Simulation summary

As measured, unstrained SrTiO3 (Pm-3m) has a volume of 11.91 Å³/atom (diffraction). When cubic strontium titanate in Pm-3m, cubic (ε_biax = +3% in the (001) plane) is calculated with DFT (r2SCAN), the cell volume per atom is 12.5 Å³ per atom. When Cd2InP in Cmcm, orthorhombic is calculated with MACE-MPA-0 (machine-learned potential), the cell volume per atom is 26.0 Å³ per atom. We ran DFT (PBEsol) on Sc5GaN6 in P-6m2, hexagonal and found that its cell volume per atom is 12.8 Å³ per atom. We ran DFT (PBEsol) on BaSrCrO3 in Imm2, orthorhombic (remark: not the ground state) and found that its cell volume per atom is 15.8 Å³ per atom. We ran rigid-ion Morse (force field) on ordered Sn0.25Si0.75O2 in Fmm2, orthorhombic (pressurized to 1 GPa) and found that its cell volume per atom is 20.2 Å³ per atom. When HfRu2TiO8 in P4mm, tetragonal is calculated with DFT (PBEsol), the cell volume per atom is 9.5 Å³ per atom. We ran DFT (PBE) on BaCaZrSnO6 in F-43m, cubic and found that its cell volume per atom is 14.2 Å³ per atom. Experiment gives TaVO5 (Pnma) a volume of 16.19 Å³/atom (diffraction). When TaVO5 in Pmc21 is calculated with DFT (PBE), the cell volume per atom is 16.0 Å³ per atom. We ran DFT (PBEsol) on Cd2Hg3ZnTe6 in P3m1, trigonal (ordered, space group P3m1, 40% unlike pairs) and found that its cell volume per atom is 33.4 Å³ per atom. We ran DFT (r2SCAN) on CdHgSeTe in P3m1 and found that its cell volume per atom is 32.4 Å³ per atom. We ran SevenNet-l3i5 (machine-learned potential) on W3CoGe2Si6 in C2/m, monoclinic and found that its cell volume per atom is 13.8 Å³ per atom. When Mo2CrB2 in P4/mbm, tetragonal is calculated with DFT (PBE), the cell volume per atom is 10.6 Å³ per atom. We ran SevenNet-l3i5 (machine-learned potential) on Mn2CoPd in P4/mmm, tetragonal and found that its cell volume per atom is 13.5 Å³ per atom. We ran DFT (PBEsol) on KLiNb2O6 in R32, rhombohedral and found that its cell volume per atom is 11.9 Å³ per atom. We ran PET-MAD-S 1.6 (machine-learned potential) on ordered Sn0.25Si0.75C in Cm, monoclinic and found that its cell volume per atom is 11.7 Å³ per atom. When Rb2CoAs2O7 in P-42_1m, tetragonal is calculated with PBE+U, the cell volume per atom is 18.3 Å³ per atom. When MoSiC2 in P3m1, trigonal (ordered, space group P3m1, 12% unlike pairs) is calculated with PET-MAD-S 1.6 (machine-learned potential), the cell volume per atom is 11.5 Å³ per atom. When W2MoO9 in Cmmm (-1.6% biaxial strain in the (001) plane) is calculated with PW91, the cell volume per atom is 14.9 Å³ per atom. When Ga3AlP2As2 in Pm, monoclinic (ε_biax = -1.6% in the (001) plane) is calculated with PET-OMAD-S+D3(BJ) (machine-learned potential), the cell volume per atom is 20.4 Å³ per atom. Measurements on NiSi (Pnma) find a volume of 12.15 Å³/atom (diffraction). When NiSi (nickel monosilicide) in Pmmn, orthorhombic is calculated with DFT (PBEsol), the cell volume per atom is 11.4 Å³ per atom. When InGa3O6 in Cm (-0.8% biaxial strain in the (100) plane) is calculated with GFN1-xTB (tight binding), the cell volume per atom is 12.4 Å³ per atom. When RuSi (ruthenium monosilicide) in F-43m, cubic is calculated with PET-OMat-S (machine-learned potential), the cell volume per atom is 18.8 Å³ per atom. Experiment gives Mg2Sn (Fm-3m) at ambient pressure a volume of 25.73 Å³/atom (diffraction). We ran DFT-LDA on cubic magnesium stannide (pressurized to 4.5 GPa) and found that its cell volume per atom is 23.1 Å³ per atom. We ran MACE-MPA-0 (machine-learned potential) on Nb4TaC2N3 in P-6m2, hexagonal and found that its cell volume per atom is 11.2 Å³ per atom. Experiment gives ZnTe (P63mc) a volume of 27.59 Å³/atom (diffraction). We ran SevenNet-l3i5 (machine-learned potential) on wurtzite zinc telluride in P6_3mc, hexagonal and found that its cell volume per atom is 29.7 Å³ per atom. We ran DFT (PBEsol) on Ba2LaTaO6 in Fm-3m, cubic and found that its cell volume per atom is 16.2 Å³ per atom. We ran PBE+D3(BJ) on HfSnO4 in P-3m1, trigonal (ε_biax = -1% in the (0001) plane) and found that its cell volume per atom is 13.6 Å³ per atom. When ordered Al0.6Ga0.4P in R3m, rhombohedral is calculated with PET-OMat-S (machine-learned potential), the cell volume per atom is 20.9 Å³ per atom. We ran DFT (r2SCAN) on LiNi6P4 in P-6m2, hexagonal and found that its cell volume per atom is 11.5 Å³ per atom. We ran AM05 on TiZrN2 in P4/mmm and found that its cell volume per atom is 10.7 Å³ per atom. When K2NiF4-type Rb2MgF4 is calculated with SevenNet-0+D3(BJ) (machine-learned potential), the cell volume per atom is 16.5 Å³ per atom. We ran PET-MAD-S 1.6 (machine-learned potential) on MgHgS2 in R3m (-1.6% uniaxial strain along [11-20]) and found that its cell volume per atom is 24.3 Å³ per atom.